At the r2SCAN+rVV10 level, Cs₂HfTe₃ [Cmcm] shows an E_f of -1.23 eV/atom.

At the r2SCAN+rVV10 level, NaAu₃S₂ [P-3m1] shows an E_f of -0.28 eV/atom.

At the r2SCAN+rVV10 level, Pb2InS2I [P3m1] shows an E_f of -0.58 eV/atom.

According to DFT (r2SCAN), HfAl5 [Cmmm] has an E_f of -0.22 eV/atom.

According to DFT (r2SCAN), MgP2O6 [P43212] has an E_f of -2.55 eV/atom.

According to r2SCAN+D4, zircon-type BiVO₄ has an E_f of -2.16 eV/atom.

At the HSE06+D3 level, LaTeCl [P4/nmm] shows an E_f of -2.33 eV/atom.

According to DFT (r2SCAN), Hf₂S [P6₃/mmc] has an E_f of -1.17 eV/atom.

At the DFT (r2SCAN) level, Ca₂OsH₆ [P-3m1] shows an E_f of -0.56 eV/atom.

As measured, TiB2 (P6/mmm) has a formation enthalpy of -294.1 kJ/mol (298 K, calorimetry). At the DFT (r2SCAN) level, TiB₂ [I4₁/amd] shows an E_f of -1.09 eV/atom.

According to DFT (r2SCAN), RuRh2Be [P4/mmm] has an E_f of -0.28 eV/atom.

According to r2SCAN+rVV10, La₂Ge₂Br [I4₁/amd] has an E_f of -1.29 eV/atom.

According to DFT (r2SCAN), Li2PtF6 [P-31m] has an E_f of -2.34 eV/atom.

At the DFT (r2SCAN) level, Sr2ClF3 [P-3m1] shows an E_f of -3.86 eV/atom.

At the DFT (r2SCAN) level, TlGaCl₄ [I4₁/a] shows an E_f of -1.36 eV/atom.

At the HSE06+D3 level, ScAlSb₂O₆ [R3] shows an E_f of -2.35 eV/atom.

At the DFT (r2SCAN) level, KCu₂Te₂ [I4/mmm] shows an E_f of -0.50 eV/atom.

At the DFT (r2SCAN) level, LaGeSi [I4₁md] shows an E_f of -0.70 eV/atom.

At the DFT (r2SCAN) level, Th₇In₉ [Amm2] shows an E_f of -0.41 eV/atom.

According to DFT (PBEsol), Zr₇Zn [Fmm2] has an E_f of -0.04 eV/atom.

At the DFT (r2SCAN) level, Be₅B [P6₃/mmc] shows an E_f of 0.15 eV/atom.

At the DFT (PBEsol) level, PdSnS [P2₁3] shows an E_f of -0.56 eV/atom.

According to DFT (r2SCAN), Cs2ThO3 [Cmc21] has an E_f of -2.65 eV/atom.

As measured, Cs2Mo3O10 (C2/c) has a formation enthalpy of -3075 kJ/mol (monoclinic, powder, 298.15 K, solution calorimetry). According to DFT (r2SCAN), Cs₂Mo₃O₁₀ [C2/c] has an E_f of -2.22 eV/atom.

According to DFT (PBE), Th₃In₅ [Cmcm] has an E_f of -0.36 eV/atom.

According to r2SCAN+rVV10, Tl₂Ag₂SnTe₄ [C222] has an E_f of -0.14 eV/atom.

According to DFT (PBE), YBiTe [P4/nmm] has an E_f of -1.01 eV/atom.

At the DFT (r2SCAN) level, Ta₂Pt₃Se₈ [Pbam] shows an E_f of -0.74 eV/atom.

According to r2SCAN+rVV10, NaGeCl₃ [R3c] has an E_f of -1.41 eV/atom.

Experimentally, ZnSiAs2 (I-42d) has a formation enthalpy of -92.9 kJ/mol. According to r2SCAN+rVV10, ZnSiAs₂ [P-42c] has an E_f of -0.24 eV/atom.

At the DFT (LDA) level, LaIr2Sn2 [I4/mmm] shows an E_f of -0.49 eV/atom.

At the r2SCAN+rVV10 level, Na₂Ti₂OTe₂ [I4/mmm] shows an E_f of -1.43 eV/atom.